Computed values

We ran PBEsol on orthorhombic IrAlO₄ (space group Pmmm, No. 47) (Pmmm configuration, 50% heteroatomic pairs) and found that its magnetic moment per atom is 0.01 Bohr magnetons per atom.
We ran HSE06+BSE on rhombohedral Lu₂S₃ (space group R3̄m, No. 166) (remark: doubtful) and found that its binding energy of the lowest Q = 0 exciton is 0.317 eV and its lowest bright exciton energy is 3.251 eV.
When Heusler NbCo₂Al is calculated with HSE06, the density of states N(E) averaged over approximately EF ± 0.2 eV is 0.231 states/eV per atom, the near-EF spin polarization is 7.07 % and the maximum spin magnetic moment on a single atom is 1.423 μ_B. As measured, it has an ordered moment of 0.67 μB (for Co).
When trigonal Na₂SrO₂ (space group P3̄m1, No. 164) is calculated with BLYP, the K0 is 60 GPa.
We ran PBEsol on hexagonal VNiGe (space group P6̄m2, No. 187) (+1.5% shear deformation between [0001] and [11̄00]) and found that its density of states N(E) averaged over approximately EF ± 0.2 eV is 1.067 states/eV per atom, its Fermi-surface average of vF is 1.826 10⁵ m/s, its ΔE vs. the undeformed cell is 0.732 meV per atom and its shearing stress is 1.246 GPa.
We ran r2SCAN on tetragonal Ba₂SrRuSe₆ (space group I4/m, No. 87) and found that its density of states N(E) averaged over approximately EF ± 0.2 eV is 0.464 states/eV per atom, its near-EF spin polarization is -59.93 % and its maximum spin magnetic moment on a single atom is 0.979 μ_B.
When tetragonal V₃Al₂ (space group P4/mbm, No. 127) (under an applied pressure of 10 GPa) is calculated with LDA, the volume is 13.0 Å³ per atom.
We ran HSE06+D3 on triclinic CF₅NS₂ (space group P1̄, No. 2) and found that its theoretical minimum direct band gap is 4.833 eV.
When SiSn (space group P63mc) (+1% biaxial strain in the (0001) plane) is calculated with PBEsol (remark: without LO-TO splitting), the highest-frequency Γ mode without LO–TO splitting is 338 1/cm.
When BeCdHgTe3 (space group Cm) is calculated with r2SCAN, the electron effective mass m* is 0.10 m_e.
When Ba2V2O5 (space group P4/mmm) is calculated with r2SCAN, the density of states N(E) averaged over approximately EF ± 0.2 eV is 0.441 states/eV per atom.
When rhombohedral CIn₄Cl₆O (space group R3m, No. 160) (under an applied pressure of 1 GPa) is calculated with GW (G0W0 from HSE06), the theoretical minimum direct band gap is 3.716 eV.
When monoclinic CsRbI₂O₆ (space group Pm, No. 6) is calculated with HSE06, the volume is 20.1 Å³ per atom.
We ran PBEsol on tetragonal Li₂CN₂ (space group I4/mmm, No. 139) and found that its electron effective mass m* is 0.74 m_e.
We ran PET-OMat-S (machine-learned potential) on hexagonal ZrCr₂AlC₂ (space group P6₃/mmc, No. 194) and found that its elastic stiffness constant C44 is 118.0 GPa, its Poisson's ratio (Voigt–Reuss–Hill average) is 0.208, its longitudinal wave speed cL in a polycrystal is 7.094 km s⁻¹, its transverse wave speed cT in a polycrystalline solid is 4.308 km s⁻¹ and its ΘD (elastic) is 616.8 K.
We ran r2SCAN on trigonal ZnS (space group P3m1, No. 156) (+2% equibiaxial strain in (101̄0)) and found that its electron effective mass m* is 0.19 m_e. In experiments on unstrained ZnS (phase not stated), the electron mass is 0.28 m_e (at Γ).
When cubic Cs₂LiBiCl₆ (space group Fm3̄m, No. 225) (keeping the Cs₂LiInCl₆ lattice) is calculated with PET-OMAD-S (machine-learned potential), the longitudinal wave speed cL in a polycrystal is 3.530 km s⁻¹, the transverse wave speed cT in a polycrystalline solid is 1.915 km s⁻¹ and the ΘD (elastic) is 212.9 K.
When AgAu3Al4O8 (space group Imm2) is calculated with HLE17, the electron effective mass m* is 0.53 m_e.
We ran AM05 on LiYRhSb (space group F-43m) and found that its lowest ω_opt(Γ) (< 0 if imaginary) is 137.2 1/cm.
We ran PBEsol+DMFT on triclinic Cr₄Al₁₁ (space group P1̄, No. 2) (under an applied pressure of 4 GPa) (remark: doubtful: the cells may differ in a second way, such as a distortion that only some of them made, so their differences needn't come from the stated change) and found that its largest long-lived d-shell local moment in the paramagnetic state is 0.569 μ_B and its instantaneous d-shell moment (maximum over sites) is 2.068 μ_B.
We ran r2SCAN on pyrochlore Y₂Mo₂O₇ (under an applied pressure of 10 GPa) and found that its density of states N(E) averaged over approximately EF ± 0.4 eV is 0.215 states/eV per atom, its near-EF spin polarization is 99.85 % and its maximum spin magnetic moment on a single atom is 1.748 μ_B.
We ran PBEsol on tetragonal VMnPd₆ (space group P4/mmm, No. 123) and found that its magnetic moment per atom is 0.59 Bohr magnetons per atom.
When cubic Hf₃Pt (space group Pm3̄n, No. 223) is calculated with PBEsol, the volume is 19.0 Å³ per atom.
We ran HSE12 on NbAlCo (space group P63/mmc) and found that its theoretical band gap is 0.00 eV.